Computed values

LDA predicts that TiNbVN₃ (Imm2) (ε_biax = +3% in the (100) plane) has an average volume per atom of 9.7 Å³/atom.
PBEsol gives TaNbW₂ (C2/m) (ordered C2/m structure with 44% unlike-atom pairs) an average volume per atom of 16.5 Å³/atom.
r2SCAN predicts that Sr₂NiTeO₆ (I4/m) (remark: not the ground state) has an average volume per atom of 12.4 Å³/atom. In the lab, Sr2NiTeO6 (C2/m) shows a volume of 12.34 Å³/atom (diffraction).
GFN1-xTB (tight binding) gives GeSi₃C₄ (Pmm2) (external pressure of 1 GPa) an average volume per atom of 12.0 Å³/atom.
PET-OMAD-S (machine-learned potential) predicts that SnBiSbSe₄ (I-4m2) has an average volume per atom of 27.4 Å³/atom.
EAM (force field) gives Fe3Co2Ni (Cmmm) (-3% uniaxial strain along [100]) (remark: doubtful: it relaxed to a cell whose proportions differ from the given one's by over 8%) an average volume per atom of 11.3 Å³/atom.
PET-OMAD-S (machine-learned potential) predicts that GaIn2BN4 (Cm) (at 4 GPa) has an average volume per atom of 11.6 Å³/atom.
MACE-MPA-0+D3(BJ) (machine-learned potential) gives Sr₃CdNb₂O₉ (P-3m1) an average volume per atom of 14.3 Å³/atom.